First-principles data

## Ti5Ga2 [P21/m]
DFT-PBEsol results
magnetic moment: 0.00 μB/atom

## LiTlBaMg(PO4)2(SO4) [P-3], (0001) face
band alignment in G0W0 (on r²SCAN's bands) results
ionisation energy by G0W0: 9.12 eV
electron affinity by G0W0 at the most stable face: 4.31 eV

## Sr9Fe5WO21 [Cm]
r²SCAN+U results
formation energy: -2.55 eV/atom

## CuP2O6 [C2/c]
r²SCAN+U+rVV10 results
calculated band gap: 2.61 eV

## rock salt SrO
DFT-PBEsol results
formation energy: -2.81 eV/atom
experiment: formation enthalpy = -592 kJ/mol (NaCl type, 298 K)

## Er6Cu6BeSi5 [P31m]
DFT-r2SCAN results
density: 7.99 g/cm³
energy above competing phases: 25 meV/atom
states at Fermi level: 0.23 per eV per atom

## K2MoO3(SO4) [Cc]
DFT-r2SCAN results
magnetic moment: 0.00 μB/atom

## Cu15Al16RhTe16S16 [P1]
B3LYP results
volume: 24.0 Å³/atom

## Al4Mo2O9(10-10) surface [P-3c1]
r²SCAN+U results
surface energy: 2.16 J/m2

## danburite (CaSi2B2O8)
GLLB-SC results
calculated excess of the least direct gap over the band gap in GLLB-SC: 0.00 eV

## SrLaCuTe3 [Pnma]
DFT-r2SCAN results
density: 5.77 g/cm³
energy above competing phases: 19 meV/atom
cohesive energy: 4.21 eV/atom

## GaAsO4 [P-421m]
DFT-r2SCAN results
volume: 9.5 Å³/atom
experiment: GaAsO4 (P3121): volume = 13.63 Å³/atom (293 K, diffraction)

## Be15Al4O21 [Cm]
DFT-r2SCAN results
shear modulus: 156 GPa
Young's modulus: 376 GPa

## Cu6Ge(10-14) surface [R-3m]
DFT-r2SCAN results
work function: 4.44 eV

## Dy2Ir3Ga9(110) surface [Cmcm]
RPBE results
adsorption energy of CO by RPBE: -1.17 eV
adsorption energy of COOH by RPBE: -0.74 eV
adsorption energy of CO less that of COOH by RPBE: -0.43 eV

## ScCo2Sb [Fm-3m]
DFT-r2SCAN results
volume: 14.8 Å³/atom

## Sb(BF4)F4 [Cmcm]
rev-vdW-DF2 results
volume: 14.2 Å³/atom

## α-TbB3O6(010) surface
DFT-r2SCAN results
surface energy: 0.67 J/m2

## Al12C5S8(512) surface [I-4]
r²SCAN+rVV10 results
surface energy: 1.56 J/m2

## SrAg35 [P-6m2]
DFT-r2SCAN results
density: 10.00 g/cm³
energy above competing phases: 42 meV/atom
cohesive energy: 2.83 eV/atom
states at Fermi level: 0.27 per eV per atom

## Gd7ScSi6O24 [R3]
a calculation of Ce³⁺'s light (r²SCAN+U ΔSCF and a learned potential's force constants) results
width of each of Ce³⁺'s two emission bands at 300 K: 448 meV

## YCuO2 [I4/mmm]
r²SCAN+U results
shear modulus: 33 GPa
Young's modulus: 88 GPa

## Mo2AlB2 [I-4m2]
DFT-r2SCAN results
shear modulus: 170 GPa
Young's modulus: 417 GPa

## YZrN2 [P4/nmm], (001) surface
DFT-r2SCAN results
surface energy: 1.06 J/m2